Simulation summary

Compound, Symmetry, Case, Functional, Remark, Formation energy from the elements [eV atom⁻¹], experiment
LiAgTa2O6, No. 155, -, DFT-r2SCAN, -, -2.56, -
ε-FeSi, P213, -, DFT-r2SCAN, doubtful: it includes the strain energy of another functional's geometry, -0.28, formation enthalpy = -80.4 kJ/mol (298 K)
CdZnAl2Ga2O8, No. 12, -, DFT-PBE, -, -1.97, -
WMoS2Te2, No. 8, "2D sheet, 1 layer", DFT-PBEsol, doubtful: it includes the strain energy of another functional's geometry, -0.44, -
ZrCo6Ge6, No. 191, -, SevenNet-l3i5 (machine-learned potential), -, -0.36, -
HfSiO4, No. 216, -, MACE-MPA-0 (machine-learned potential), -, -3.19, "HfSiO4 (I41/amd): formation enthalpy = -2050 kJ/mol (powder, 298 K, drop solution calorimetry)"
W2MoSi6, No. 21, -, SevenNet-l3i5 (machine-learned potential), -, -0.36, -
Sb4Se5S, Cm, -, PBEsol+D3, -, -0.30, -
Pt2GeSi, No. 51, -, PET-MAD-S 1.6 (machine-learned potential), -, -0.42, -
Hf4S4Te3Se, No. 1, -, DFT (LDA), doubtful: it includes the strain energy of another functional's geometry, -1.40, -
Al2Ti, No. 225, -, MACE-MPA-0 (machine-learned potential), -, 0.23, -
Li6ZnGa2, No. 12, -, RPBE, doubtful: it includes the strain energy of another functional's geometry, -0.17, -
Fe2CoNi, No. 123, -, DFT-PBE, -, 0.01, -
Al4As3P, No. 215, -, MACE-MPA-0+D3(BJ) (machine-learned potential), -, -0.46, -
RuSeTe, No. 31, -, DFT-PBE, -, -0.34, -
MgAl2TiN4, No. 187, -, PET-OMAD-S (machine-learned potential), -, -1.20, -
CaF2, Fm-3m, -, DFT (LDA), -, -4.22, "formation enthalpy = -1219.6 kJ/mol (fluorite, 298.15 K)"
TiTa2Co9, Cmmm, -, PET-OMat-S (machine-learned potential), -, -0.25, -
TiCl4, No. 15, -, DFT-r2SCAN, doubtful: it includes the strain energy of another functional's geometry, -1.80, -
Ge2Al2S5, No. 164, "2D sheet, 1 layer", DFT-r2SCAN, doubtful: it includes the strain energy of another functional's geometry, -0.70, -
Zn4S3Te, No. 156, -, PET-OMat-S (machine-learned potential), -, -0.68, -
HfZrGe2O8, No. 89, -, revTPSS, doubtful: it includes the strain energy of another functional's geometry, -2.61, -
GaAlPSb, P3m1, -, DFT-PBE, -, -0.25, -
B6PN5, No. 157, -, DFT-PBEsol, -, -0.87, -
CuSn4AuBi4, No. 5, -, PET-OMAD-S (machine-learned potential), -, -0.01, -
zircon-type ScAsO4, I41/amd, -, SevenNet-l3i5+D3(BJ) (machine-learned potential), -, -2.29, -
TiSn3S4Se4, No. 12, -, TPSS, doubtful: it includes the strain energy of another functional's geometry, -0.59, -
CoRuSi4, No. 59, -, DFT (LDA), doubtful: it includes the strain energy of another functional's geometry, -0.45, -
Co2Al5, No. 194, -, MACE-MPA-0 (machine-learned potential), -, -0.45, "formation enthalpy = -294 kJ/mol, or -0.435 eV/atom (ε)"
Co2HfSi2, No. 139, -, SevenNet-l3i5 (machine-learned potential), -, -0.79, -
Cd6Te3SSe2, No. 8, -, DFT-r2SCAN, -, -0.66, -
Ba2PCl, No. 166, -, DFT-PBEsol, doubtful: it includes the strain energy of another functional's geometry, -1.71, -